Computed values

Within SCAN, Nb2AlC MAX phase (P63/mmc) (remark: without LO-TO splitting) is found to have a highest-frequency Γ mode without LO–TO splitting of 638 cm⁻¹.
SnP2S6 (R3) was studied in vdW-DF3-opt2, where its V/N equals 22.3 Å³/atom.
Tl$_2$SnS$_3$ (C2/m) (at the r2SCAN+rVV10 geometry) was studied in an optimally tuned hybrid with spin-orbit coupling, where its calculated E$_g$ (direct) equals 1.67 eV. Measurements on Tl2SnS3 (C2/m) find a band gap of 1.44 eV (monoclinic).
CoTiO$_3$ (R-3) was studied in DFT-r2SCAN, where its enthalpy of formation equals -2.48 eV atom⁻¹. Experimentally, it has a formation enthalpy of -1207.5 kJ/mol (trigonal, 298 K).
Within BLYP, PdSe (P4$_2$/mbc) is found to have a unit-cell parameter a of 12.033 angstrom and a cell parameter along the c axis of 7.276 angstrom. Experimentally, it has a = 11.565, c = 6.998 Å (153 K, diffraction).
Within BEEF-vdW, FeOCl (Pmmn) (remark: in its own antiferromagnetic order) is found to have a magnetic moment per atom of 0.00 μB/atom.
TiN was studied in OFR2, where its V/N equals 9.4 Å³/atom. Experiment gives it a volume of 9.49 Å³/atom (diffraction).
tetragonal Cr$_5$Si$_3$ was studied in PBE0, where its unit-cell parameter a equals 9.608 angstrom and its cell parameter along the c axis equals 4.686 angstrom. In the lab, it shows a = 9.17, c = 4.636 Å (tetragonal, X-ray diffraction).
lacunar spinel AlV$_4$S$_8$ (F-43m) was studied in optB86b-vdW, where its spin contribution to the V magnetic moment equals 0.44 μB.
Within DFT-r2SCAN, AlN is found to have a V/N of 10.4 Å³/atom. In the lab, it shows a volume of 10.43 Å³/atom (diffraction).
Within PBE+U, Pb2MnO4 (P-421c) is found to have a unit-cell parameter a of 13.107 angstrom and a cell parameter along the c axis of 5.232 angstrom. In experiments on Pb2MnO4 (P-421c), a = 12.773, c = 5.142 Å (diffraction).
Within PBE0, PbVO$_2$(SeO$_3$)F (Pbca) is found to have a V/N of 14.9 Å³/atom. In experiments on it, the volume is 14.46 Å³/atom (293 K, diffraction).
Within HSE06 with spin-orbit coupling, monoclinic GaTe (at the r2SCAN+rVV10 geometry) is found to have a calculated VBM–CBM gap of 1.62 eV. When it is measured, the band gap is 1.66 eV (298 K).
Within r2SCAN+D3, pyrite-type CoSe$_2$ is found to have a longitudinal acoustic velocity (v$_L$) of 4.92 km s⁻¹, a transverse speed of sound of 2.91 km s⁻¹ and a Debye temperature of 376 K. Measurements on it find a Debye temperature of 345 K (calorimetric, low-temperature specific heat).
Within HISS, K$_2$AgVS$_4$ (Fddd) (at the r2SCAN+rVV10 geometry) is found to have a calculated VBM–CBM gap of 2.65 eV.
Sr2AlNbO6 (Fm-3m) was studied in DFT-PBEsol, where its unit-cell parameter a equals 7.765 angstrom. Experiment gives Sr2AlNbO6 (Fm-3m) a = 7.786 Å (experimental cell edge).
Fe4O5 (Cmcm) was studied in DFT-PBE, where its spin contribution to the Fe magnetic moment equals 3.41 μB and its spin contribution to the O magnetic moment equals 0.15 μB.
Within BEEF-vdW, GdAgGe (P-62m) is found to have a magnetic moment per atom of 2.34 μB/atom.
HoVO4 (I41/amd) was studied in SCAN, where its enthalpy of formation equals -3.32 eV atom⁻¹.
Li$_2$EuGeS$_4$ (I-42m) was studied in revPBE, where its unit-cell parameter a equals 6.611 angstrom and its cell parameter along the c axis equals 7.907 angstrom. Experimentally, it has a = 6.545, c = 7.696 Å.
Within PBE+D3, L12 CoPt$_3$ is found to have a G$_{iso}$ of 105 GPa, an isotropic Young's modulus of 276 GPa, a polycrystalline Poisson's ratio ν of 0.319, an elastic tensor component C$_{11}$ of 352 GPa, an elastic tensor component C$_{12}$ of 205 GPa and an elastic tensor component C$_{13}$ of 205 GPa. In experiments on CoPt3 (Pm-3m), the C11 is 297 GPa (L12 ordered (Cu3Au type), single crystal, 300 K, inelastic neutron scattering).
Bi$_4$O$_3$(BO$_3$)$_2$ (P2$_1$/c) was studied in revPBE+D3, where its total (electronic + ionic) dielectric constant equals 34.5.
Rb$_4$Ge(P$_2$S$_6$)$_2$ (C2/c) was studied in DFT-PBE, where its enthalpy of formation equals -0.69 eV atom⁻¹.
rock-salt CaTe (Fm-3m) was studied in vdW-DF-cx, where its enthalpy of formation equals -1.70 eV atom⁻¹. In experiments on it, the formation enthalpy is -263.6 kJ/mol, or -1.366 eV/atom (B1, 298.15 K).
Within r2SCANh, D022 TiAl$_3$ is found to have an enthalpy of formation of -0.45 eV atom⁻¹. In experiments on it, the formation enthalpy is -34 kcal/mol, or -0.369 eV/atom.
Within r2SCANh, alpha-Sn (Fd-3m) is found to have a G$_{iso}$ of 27.9 GPa, an isotropic Young's modulus of 69.4 GPa, a polycrystalline Poisson's ratio ν of 0.244, an elastic tensor component C$_{11}$ of 71.6 GPa, an elastic tensor component C$_{12}$ of 32.0 GPa and an elastic tensor component C$_{13}$ of 32.0 GPa. As measured, Sn (Fd-3m) has a C11 of 69 GPa (cubic, single crystal) and a C12 of 29.3 GPa (gray tin, 300 K). As measured, Sn (I41/amd) has a Young's modulus of 50 GPa and a Poisson's ratio of 0.33 (293 K, annealed). As measured, Sn (β, I41/amd) has a shear modulus of 18.4 GPa (293 K).
rock-salt EuSe was studied in PBE0 (remark: of the electrons alone, at long wavelengths), where its refraction index equals 2.42 and its n$_{max}$ − n$_{min}$ equals 0.000. Experiment gives it a refractive index of 2.51 (at 589 nm).
Within optB88-vdW, MoPt (Pmma) is found to have an enthalpy of formation of -0.34 eV atom⁻¹.
Within rVV10, 1T-VSe2 (P-3m1) is found to have an incompressibility of 37 GPa. Measurements on VSe2 (P-3m1) find a bulk modulus of 46.5 GPa (1T trigonal, 300 K, high-pressure powder x-ray diffraction).
Within PBE+D3, Sm$_2$O$_3$ (C2/m) is found to have an enthalpy of formation of -3.47 eV atom⁻¹. In experiments on it, the formation enthalpy is -1823 kJ/mol (monoclinic, 298 K).
Within r2SCAN0, cubic ThO$_2$ is found to have an elastic tensor component C$_{33}$ of 394 GPa, an elastic tensor component C$_{44}$ of 82.2 GPa and an elastic tensor component C$_{66}$ of 82.2 GPa. Experimentally, it has a C44 of 79.7 GPa (cubic, single crystal, 298 K).
PbVO$_3$Cl (Pnma) was studied in HSEsol, where its calculated E$_g$ (direct) equals 3.39 eV. Experiment gives it a band gap of 2.25 eV (powder, diffuse reflectance).